formula, space group, case, theory, remark, result, observed
AlB2-type MnB₂, -, -, r²SCAN, -, electronic DOS in a window of about ±0.4 eV centered on the Fermi energy 0.144 states/eV per atom; largest single-site spin moment (m_max) 2.993 μB, "ordered moment 2.6 μB (powder, for Mn, neutron diffraction)"
In₄AsN₃, "Pm-3m, #221", -, rev-vdW-DF2, -, electronic DOS in a window of about ±0.4 eV centered on the Fermi energy 0.359 states/eV per atom, -
Sr₇CaAs₄, "R3m, #160", in the unit cell of Sr₇CaP₄, GGA-PBEsol, -, electronic DOS in a window of about ±0.4 eV centered on the Fermi energy 0.564 states/eV per atom, -
Ta₃Mo₂WB₆, "C2, #5", -, GGA-PBEsol, -, electronic DOS in a window of about ±0.4 eV centered on the Fermi energy 0.343 states/eV per atom; isotropic shear modulus μ (Hill approximation) 209.4 GPa; VRH Young's modulus 515.6 GPa; ω_max(Γ) of the simulation cell 692.4 cm-1; mixing enthalpy with respect to Amm2 TaMoB₂ and Amm2 TaWB₂ -1.414 meV atom⁻¹; ν (Hill average) 0.232, -
ZrWCoSi2, F222, -, r²SCAN+rVV10, -, electronic DOS in a window of about ±0.4 eV centered on the Fermi energy 0.598 states/eV per atom; spin polarization around the Fermi energy -15.58 %; largest single-site spin moment (m_max) 1.570 μB, -
RbNbF3, Pm-3m, on the lattice of RbVF3, HSE, "doubtful: a missing or small moment may come from starting with too little spin, or none", electronic DOS in a window of about ±0.4 eV centered on the Fermi energy 0.709 states/eV per atom, -
Hf3Rh6Zn2Ga, Immm, -, AM05, -, electronic DOS in a window of about ±0.4 eV centered on the Fermi energy 0.466 states/eV per atom, -
LuPd, "P2₁/m, #11", -, optB86b-vdW, -, electronic DOS in a window of about ±0.4 eV centered on the Fermi energy 0.585 states/eV per atom, -
AlB2-type YB₂, "P6/mmm, #191", -, r²SCAN+SOC, -, electronic DOS in a window of about ±0.4 eV centered on the Fermi energy 0.298 states/eV per atom, -
Cu₂ZrTe₃, "C2/m, #12", -, GGA-PBEsol, -, electronic DOS in a window of about ±0.4 eV centered on the Fermi energy 0.156 states/eV per atom, -
Au10InSn, C2/m, -, HSE, -, electronic DOS in a window of about ±0.4 eV centered on the Fermi energy 0.243 states/eV per atom, -
Zr5VN6, P-3m1, -, GGA-PBEsol, not the ground state; doubtful, electronic DOS in a window of about ±0.4 eV centered on the Fermi energy 0.467 states/eV per atom; isotropic shear modulus μ (Hill approximation) 155.1 GPa; VRH Young's modulus 391.6 GPa; elastic stiffness c11 461.6 GPa; elastic stiffness c12 165.9 GPa; elastic stiffness c13 193.7 GPa, -
W₄Mo₂C₃Si₃, "P3m1, #156", -, LDA (VWN), -, electronic DOS in a window of about ±0.4 eV centered on the Fermi energy 0.428 states/eV per atom, -
NbPd₂, "C2/m, #12", -, r²SCAN, -, electronic DOS in a window of about ±0.4 eV centered on the Fermi energy 0.604 states/eV per atom, -
ScAlB₄, "P6/mmm, #191", 1/1 SL, HSE, -, electronic DOS in a window of about ±0.4 eV centered on the Fermi energy 0.146 states/eV per atom, -
Sr₆Ag₃Al₂Sn, "C2, #5", -, optB88-vdW, -, electronic DOS in a window of about ±0.4 eV centered on the Fermi energy 0.785 states/eV per atom, -
Ti₂NbMoN₂, "P4mm, #99", -, WC, -, electronic DOS in a window of about ±0.4 eV centered on the Fermi energy 0.535 states/eV per atom, -
BaYAg₄, "C2/m, #12", -, r²SCAN+SOC, -, electronic DOS in a window of about ±0.4 eV centered on the Fermi energy 0.582 states/eV per atom, -
TaTiMo₁₀, "C2/m, #12", -, GGA-PBEsol, -, electronic DOS in a window of about ±0.4 eV centered on the Fermi energy 0.510 states/eV per atom; isotropic shear modulus μ (Hill approximation) 111.0 GPa; VRH Young's modulus 291.6 GPa; ω_max(Γ) of the simulation cell 285.0 cm-1; mixing enthalpy with respect to Cmmm TiMo₅ and Cmmm TaMo₅ -1.789 meV atom⁻¹; ν (Hill average) 0.313, -
Cr₃MnSn₂, "P4mm, #99", -, N12, -, electronic DOS in a window of about ±0.4 eV centered on the Fermi energy 1.099 states/eV per atom, -
PdPt₃Al₈, "Pm-3m, #221", -, HSE, doubtful, electronic DOS in a window of about ±0.4 eV centered on the Fermi energy 0.336 states/eV per atom, -
ScMnCo₄, "F-43m, #216", -, DFT-LDA, -, electronic DOS in a window of about ±0.4 eV centered on the Fermi energy 1.243 states/eV per atom; spin polarization around the Fermi energy -42.43 %; largest single-site spin moment (m_max) 3.404 μB, -
Ba₂Ni₃, "P-3m1, #164", -, r²SCAN, -, electronic DOS in a window of about ±0.4 eV centered on the Fermi energy 0.961 states/eV per atom, -
Ta₃As₅, "Cmcm, #63", -, rev-vdW-DF2, -, electronic DOS in a window of about ±0.4 eV centered on the Fermi energy 0.482 states/eV per atom, -